Crystal; Symmetry; Theory; Calculated smallest direct gap [eV]; Calculated band gap with SOC [eV]; Calculated min. direct gap (incl. SOC) [eV]; lab value
monoclinic Ga₄S₇Sn; Pc; DFT-HSE06; 3.45; 3.24; 3.45; band gap 3.1 eV, band gap 3.1 eV (monoclinic)